First-principles data

PBEsol predicts that SrSiN2 [I-42d] has a static relative permittivity of 14.9.

r2SCAN+D3(BJ)-ATM gives Hf2SiGe3N8 [C2/m] a formation energy referenced to the R-3m phases of Si3Ge3N8 and Hf3Ge3N8 of 114.6 meV per atom.

PBEsol predicts that NbTi3Sb2P2 [P3m1] has a lowest optical phonon frequency at Γ (imaginary shown as negative) of 99.85 1/cm.

PBEsol gives Ca4Bi2O [I4/mmm] (applied [100]–[001] shear of +1.5%) a strain energy per atom of 0.443 meV per atom and a shear stress σs of 0.367 GPa.

r²SCAN gives LiZrCu4 [F-43m] a DOS within ~0.2 eV of EF of 0.558 states/eV per atom.

PBEsol gives HfTiGe4 [Amm2] (+2.4% biaxial strain in the (001) plane) a cell volume per atom of 17.0 Å³/atom.

SOGGA gives CuIn [P6/mmm] a cell volume per atom of 17.8 Å³/atom.

HSE06 gives Mg2Si2P3As [C2] a calculated E_gap of 1.95 eV.

r²SCAN gives Sc4PAs3 [Cmmm] (uniaxial strain ε = -3% along [010]) a calculated E_gap of 0.00 eV.

LDA predicts that HfSn2O6 [P-31m] has a cell volume per atom of 11.9 Å³/atom.

LDA gives Ta2CrCo [Fm-3m] a cell volume per atom of 13.8 Å³/atom.

WC gives rock salt magnesium selenide [Fm-3m] (remark: doubtful: it includes the strain energy of another functional's geometry) a total energy with respect to the NiAs structure type of -11.12 meV per atom.

HISS+SOC predicts that SrCa3O4 [Pm-3m] has a calculated E_gap of 5.83 eV.

PET-OMat-S (machine-learned potential) gives RuRh2Pt [I-4m2] (uniaxial strain ε = +1.5% along [001]) a strain energy per atom of 2.728 meV per atom and a uniaxial stress σ (positive in tension) of 4.065 GPa.

PBEsol predicts that FeRh2In [P4/mmm] (at 9 GPa) has a cell volume per atom of 14.0 Å³/atom.

r2SCAN-L gives CaNb2Ir2 [I4/mmm] a DOS within ~0.2 eV of EF of 0.549 states/eV per atom.

PET-OMat-S+D3(BJ) (machine-learned potential) gives NaBO2 [Cmc21] (+3% uniaxial strain along [010]) (remark: doubtful: it relaxed to a cell whose proportions differ from the given one's by over 8%; without LO-TO splitting) a top zone-centre optical mode of 1428 1/cm.

Measurements on Cu2ZnSiS4 (Pmn21) find a volume of 18.26 Å³/atom (296 K, diffraction). N12 predicts that Cu2ZnSiS4 [Pc] has a cell volume per atom of 17.6 Å³/atom.

HSE06 gives K2TlTaSe4 [I-42m] a calculated E_gap of 2.96 eV.

In experiments on GeTe (Fm-3m), the volume is 27.27 Å³/atom (diffraction). LDA predicts that cubic germanium(II) telluride [Fm-3m] has a cell volume per atom of 25.0 Å³/atom.

PET-OMAD-S (machine-learned potential) gives Bi4S5Te [C2/m] a lowest optical phonon frequency at Γ (imaginary shown as negative) of 18.91 1/cm.

MACE-MPA-0 (machine-learned potential) predicts that MnFeAl2 [P4/mmm] has a Voigt–Reuss–Hill shear modulus of 73.41 GPa, a Hill-averaged Young's modulus of 183.7 GPa, an elastic modulus C11 of 178.4 GPa, an elastic modulus C12 of 95.47 GPa, an elastic modulus C13 of 105.0 GPa and an elastic modulus C33 of 143.2 GPa.

HSE06 predicts that NiPd5 [P-62m] has a calculated E_gap of 0.00 eV.

PBEsol gives HfTiPd6Zn4 [I4/mmm] a formation enthalpy of -0.60 eV/atom.